Computed values

Ta₂SiB (P6₃/mmc) by DFT-r2SCAN → volume 14 Å³ per atom
Cr8Al3B (P422) by DFT-PBEsol → elastic constant C33 343.1 GPa, elastic constant C44 107.5 GPa, Poisson's ratio (Hill average) 0.333, longitudinal speed of sound in a polycrystal 7.003 km/s, transverse speed of sound in a polycrystal 3.503 km/s, elastic Debye temperature 514.5 K
Mn2FePd (Pmm2), at 4 GPa by DFT-HSE06 (remark: doubtful: the cells may be in different spin or electronic states, so their differences needn't come from the stated change) → volume 15 Å³ per atom
Sc₃Au₂Rh (P4/mmm) by DFT-PBEsol → lowest optical phonon at the zone centre (negative if imaginary) 53.23 cm⁻¹, resistivity from phonons at 300 K (in the basal plane) 18.93 μΩ cm, resistivity from phonons at 300 K (along c) 29.32 μΩ cm, electron-phonon coupling constant λ 0.492, electrons' mean free path at 300 K 5.093 nm
HfTiSb (P4/nmm) by DFT-PBEsol → resistivity at 300 K 22 μΩ cm
Mo₂NiRh (Pmm2) by DFT-PBEsol → density 10.83 g/cm³, mean distance to the nearest neighbour 2.641 Å, lattice constant a 2.676 Å, lattice constant b 4.295 Å, lattice constant c 4.715 Å, mean distance from the Ni site to its 12 nearest neighbours 2.669 Å
Ni₅Sn (C2/m) by DFT-PBEsol → lowest optical phonon at the zone centre (negative if imaginary) 113.7 cm⁻¹
Ti₄NbCo₃ (P4/mmm) by PBEsol+SOC → net magnetic moment 0.2 μB per atom
Cd₂BiSbO₆ (R-3) by DFT (LDA) → mean electron effective mass 0.31 electron masses
AuLi₄ (I4/mmm), lattice fixed to that of AuMg₄ by DFT-HSE06 (remark: doubtful: it relaxed to a cell whose proportions differ from the given one's by over 8%) → computed band gap 0.0 eV
Zr₂Mo₃Al (R-3m) by DFT-HSE06 (remark: doubtful: it includes the strain energy of another functional's geometry) → formation energy -0.2 eV per atom
wurtzite CdS (P63mc), +0.5% uniaxial strain along [1-100] by DFT-r2SCAN → energy relative to the unstrained cell 0.062 meV/atom, uniaxial stress, positive in tension 0.244 GPa
CaPdZnGe (R3m) by DFT-PBEsol → volume 20 Å³ per atom
CdBe₄S₄Se (I-4m2) by DFT-PBEsol → lowest optical phonon at the zone centre (negative if imaginary) 62.37 cm⁻¹, mean electronic relative permittivity 5.810, long-wavelength refractive index (mean over directions) 2.410, birefringence (extraordinary less ordinary index) 0.056
Mg2AlIn3O8 (R-3m) by DFT-PBEsol → computed band gap 2.1 eV
gamma-Nb₄N₃ (I4/mmm) by DFT-PBEsol → computed band gap 0.0 eV [experimental value: NbN0.75 (alloy): band gap = 0 eV (metallic, no gap)]
D03 Fe₃Ge, uniaxial [111] strain of -1.2% by PBEsol+SOC → net magnetic moment 1.4 μB per atom [experimental value: unstrained Fe3Ge (Fm-3m): saturation moment per atom = 1.323 μB (saturation magnetisation)]
GaB4N4Sb (Imm2) by DFT-r2SCAN → density of states within about 0.2 eV of the Fermi level 0.126 states/eV per atom
ScBi₃As₄O₁₆ (P2) by DFT-HSE06 → computed band gap 4.4 eV
Nb₅Cu (Cmmm) by DFT-PBEsol → lowest optical phonon at the zone centre (negative if imaginary) 110.7 cm⁻¹
Mg₂Pb₃S₅ (R-3m) by DFT-PBEsol → lowest optical phonon at the zone centre (negative if imaginary) 39.42 cm⁻¹
GaBP2 (R3m), -1.5% uniaxial strain along [1-100] by HSE03 → computed band gap 0.7 eV
NbPt₂Zn₃ (P4/mmm) by DFT-PBEsol → formation energy -0.4 eV per atom
HfW₂SiC₄ (P3m1) by DFT-HSE06 → computed band gap 0.0 eV